Benchmark for K2Mn2(SO4)3 (P213)

Density. Experiment gives 3.02 g/cm³ (manganolangbeinite, specific gravity), 3.057 g/cm³ (langbeinite type, X-ray density) and 3.06 g/cm³ (manganolangbeinite). Calculations give 3.03 g/cm³ with r²SCAN+U and 3.11 g/cm³ with r²SCAN+U+rVV10.

Volume. Measurements give 13.59 Å³/atom (diffraction). Calculations give 13.74 Å³/atom with r²SCAN+U and 13.4 Å³/atom with r²SCAN+U+rVV10.